Computed values

Formula  Symmetry  System  Functional  Calculated minimum direct band gap [eV]  observed
rock-salt calcium sulfide  No. 225  under biaxial strain of -1.6% in the (111) plane  LDA  2.728  unstrained CaS (Fm-3m): smallest direct gap 5.34 eV
rock-salt potassium fluoride  -  -  HSE06@PBE  8.447  band gap 11.0 eV